{"compound": "SnHf3B8O20", "space_group": "#1", "method": "r2SCAN", "density [g/cm³]": 6.48, "energy above competing phases [meV/atom]": 19, "cohesive energy [eV/atom]": 6.86}
{"compound": "Co2HfGe", "space_group": "Cmcm", "method": "r2SCAN", "density [g/cm³]": 10.81, "energy above competing phases [meV/atom]": 47, "cohesive energy [eV/atom]": 5.36}
{"compound": "Y2S3", "space_group": "R-3m", "expt.": "Y2S3 (P21/m): volume = 23.57 Å³/atom (293 K, diffraction)", "method": "r2SCAN+D4", "volume [Å³/atom]": 25.6}
{"compound": "CuPd(HCO3)(NO3)3", "space_group": "P-1", "system": "(001) surface, another cut", "method": "r2SCAN+U+rVV10", "surface energy [J/m2]": 0.31}
{"compound": "TaBe3N3 (0001) surface", "space_group": "#187", "method": "r2SCAN", "remark": "may be polar", "surface energy [J/m2]": 2.75}
{"compound": "2H-tungsten sulfoselenide", "expt.": "WSeS (P3m1): optical gap = 1.9 eV (film, 1 layer, 0 K, photoluminescence)", "method": "HSE06 with spin-orbit coupling", "computed band gap [eV]": 1.37}
{"compound": "BaO3", "space_group": "#113", "method": "r2SCAN+rVV10", "formation energy [eV/atom]": -1.53}
{"compound": "CaSrSi", "space_group": "#62", "method": "QSGW", "computed band gap [eV]": 1.06}